Computed values

## ordered W0.375Mo0.625 (No. 47), W-site Nb (next to 6 Mo and 2 W), 8.33% Nb substitution
PBE results
lattice constant a: 3.178 Å
lattice constant b: 4.490 Å
lattice constant c: 8.967 Å
mean distance from the doped site to its 8 nearest neighbours: 2.763 Å
change in volume per atom: 0.278 %

## ordered Sn0.5Ge0.125Si0.375 (No. 6), Sn-site Sb (next to 1 Ge and 3 Si), 6.25% Sb substitution
PBE results
lattice constant a: 7.501 Å
lattice constant b: 4.297 Å
lattice constant c: 7.508 Å
mean distance from the doped site to its 4 nearest neighbours: 2.746 Å
change in volume per atom: 0.611 %

## lanthanum rhodate (No. 62)
PBEsol results
lattice constant a: 5.769 Å
lattice constant b: 7.833 Å
lattice constant c: 5.424 Å
density: 7.852 g/cm³
mean distance to the nearest neighbour: 2.106 Å
shortest distance between two atoms: 2.036 Å
observed: a = 5.7, b = 7.897, c = 5.524 Å (294 K, diffraction, on the paper's own axes), density 7.866 g/cm³ (perovskite, from unit-cell volume)

## manganese thiochromite (No. 227)
PBEsol results
lattice constant a: 9.859 Å
observed: a = 10.07 Å (spinel)

## ordered Cd0.4Zn0.6S0.8Te0.2 (No. 160)
PBE results
lattice constant a: 4.056 Å
lattice constant c: 50.95 Å
density: 4.646 g/cm³
mean distance to the nearest neighbour: 2.448 Å
shortest distance between two atoms: 2.350 Å

## ordered Mg0.5Zn0.5Cl2 (No. 10)
PBE+D3(BJ) results
lattice constant a: 5.813 Å
lattice constant b: 3.581 Å
lattice constant c: 6.198 Å

## bcc iron, substitutional Mn atom, 3.12% Mn substitution
PBEsol results
lattice constant a: 2.786 Å
mean distance from the doped site to its 8 nearest neighbours: 2.404 Å
change in volume per atom: -0.172 %

## Ag2S (Cmcm), under -2.4% of biaxial strain in the (001) plane
PBEsol results
lattice constant a: 4.540 Å
lattice constant b: 6.779 Å
lattice constant c: 7.500 Å

## Hf2Zr2NbN5 (R3m), O substituting for N (next to 3 Hf and 3 Nb), 1 in 20
PBE results
lattice constant a: 3.214 Å
lattice constant c: 39.38 Å
mean distance from the doped site to its 6 nearest neighbours: 2.373 Å
change in volume per atom: 0.290 %

## cobalt (No. 229)
PBEsol results
lattice constant a: 2.762 Å
density: 9.290 g/cm³
mean distance to the nearest neighbour: 2.392 Å
mean distance from Co to its 8 nearest neighbours: 2.392 Å
observed: a = 2.827 Å (bcc); Co (α): density 8.9 g/cm³ (293 K)

## Mn3Mo3Pt2 (No. 187), Pt-site Ga (site 1 of 2), 25% Ga substitution
PBEsol results
lattice constant a: 5.437 Å
lattice constant c: 4.232 Å
mean distance from the doped site to its 12 nearest neighbours: 2.705 Å
change in volume per atom: 0.215 %

## demicheleite-(Br) (bismuth sulfobromide) (No. 62)
PBE+D3(BJ) results
lattice constant a: 8.157 Å
lattice constant b: 4.053 Å
lattice constant c: 9.719 Å
observed: a = 8.02, b = 4.01, c = 9.7 Å (diffraction, on the paper's own axes)

## Al3Ga2InN6 (No. 1), Ga-site Mg (site 2 of 2), substituted fraction x = 1/4
PBE results
lattice constant a: 3.216 Å
lattice constant b: 5.253 Å
lattice constant c: 8.638 Å
mean distance from the doped site to its 4 nearest neighbours: 2.041 Å
change in volume per atom: 1.018 %

## Sn2GeSiO8 (C2)
PBEsol results
lattice constant a: 7.004 Å
lattice constant b: 6.991 Å
lattice constant c: 7.677 Å

## CN3Nb2Ti2 (No. 139), Nb-site W, substituted fraction x = 1/8
PBEsol results
lattice constant a: 4.324 Å
lattice constant c: 8.598 Å
mean distance from the doped site to its 6 nearest neighbours: 2.139 Å
change in volume per atom: -0.497 %

## rutile HfO2 (P42/mnm)
PBEsol results
lattice constant a: 4.840 Å
lattice constant c: 3.216 Å

## fcc scandium
PBEsol results
lattice constant a: 4.548 Å
density: 3.174 g/cm³
mean distance to the nearest neighbour: 3.216 Å
mean distance from Sc to its 12 nearest neighbours: 3.216 Å
observed: a = 4.541 Å (diffraction); Sc (α, P63/mmc): density 2.989 g/cm³ (273 K)

## ordered GaSe0.5S0.5 (No. 160)
PBE+D3(BJ) results
lattice constant a: 3.696 Å
lattice constant c: 23.49 Å

## C2Ge2Pb3Sn (No. 156)
PBE results
lattice constant a: 4.114 Å
lattice constant c: 13.78 Å
density: 7.479 g/cm³
mean distance to the nearest neighbour: 2.449 Å
shortest distance between two atoms: 2.311 Å

## Cd6Te7Zn (No. 8), Cd-site In (site 6 of 6), 8.33% In substitution
r2SCAN results
lattice constant a: 15.27 Å
lattice constant b: 4.607 Å
lattice constant c: 13.88 Å
mean distance from the doped site to its 4 nearest neighbours: 2.939 Å
change in volume per atom: 1.354 %

## CO2Ti2 (No. 119)
PBE+D3(BJ) results
lattice constant a: 3.274 Å
lattice constant c: 11.71 Å
density: 3.698 g/cm³
mean distance to the nearest neighbour: 1.880 Å
mean spacing of the layers: 5.854 Å

## ordered Sn0.25Si0.75 (No. 115)
PBEsol results
lattice constant a: 4.026 Å
lattice constant c: 5.737 Å

## Hf2CO (R-3m)
PBE results
lattice constant a: 3.260 Å
lattice constant c: 16.11 Å
density: 12.93 g/cm³
mean distance to the nearest neighbour: 2.278 Å
shortest distance between two atoms: 2.242 Å

## mercuric sulfate, Hg-site Ga in a sheet, substituted fraction x = 1/4
PBE results
lattice constant a: 5.273 Å
lattice constant b: 6.400 Å
height between the outermost atoms: 3.917 Å
mean distance from the doped site to its 4 nearest neighbours: 1.869 Å
change in area per atom: 0.146 %

## α-quartz GeO2 (P3221)
PBE results
lattice constant a: 5.080 Å
lattice constant c: 5.762 Å
density: 4.047 g/cm³
mean distance to the nearest neighbour: 1.765 Å
mean distance from Ge to its 4 nearest neighbours: 1.768 Å
observed: a = 4.97, c = 5.65 Å (low-quartz structure, hexagonal), density 4.25 g/cm³ (hexagonal, 298 K)

## calcium nitride chloride (No. 166), N-site O, substituted fraction x = 1/7
PBEsol results
lattice constant a: 3.603 Å
lattice constant c: 19.41 Å
mean distance from the doped site to its 6 nearest neighbours: 2.445 Å
change in volume per atom: -1.462 %

## ordered InP0.5Sb0.5 (No. 156)
PBE results
lattice constant a: 4.440 Å
lattice constant c: 7.331 Å

## titanium dioxide (No. 62)
PBEsol results
lattice constant a: 5.917 Å
lattice constant b: 3.723 Å
lattice constant c: 9.007 Å
density: 2.673 g/cm³
mean distance to the nearest neighbour: 1.824 Å
shortest distance between two atoms: 1.769 Å
observed: TiO2 (phase not stated): density 4.25 g/cm³ (theoretical density)

## hcp silver (No. 194), (0001) biaxial strain, ε∥ = -0.75%
PBE results
lattice constant a: 2.911 Å
lattice constant c: 4.835 Å
observed: unstrained Ag (P63/mmc): a = 2.93, c = 4.79 Å (diffraction)

## BrCo2P (No. 187)
PBE results
lattice constant a: 3.260 Å
lattice constant c: 6.296 Å
density: 6.557 g/cm³
mean distance to the nearest neighbour: 2.353 Å
shortest distance between two atoms: 2.237 Å

## HfSe6Zr2, Se-site As in a sheet, substituted fraction x = 1/24
PBEsol results
lattice constant a: 6.427 Å
height between the outermost atoms: 3.210 Å
mean distance from the doped site to its 3 nearest neighbours: 2.625 Å
change in area per atom: -1.004 %

## ordered Ta0.5Nb0.5SeTe (No. 187), Nb-site Ga, substituted fraction x = 1/4
PBE+D3(BJ) results
lattice constant a: 3.554 Å
lattice constant c: 12.94 Å
mean distance from the doped site to its 6 nearest neighbours: 2.681 Å
change in volume per atom: 1.228 %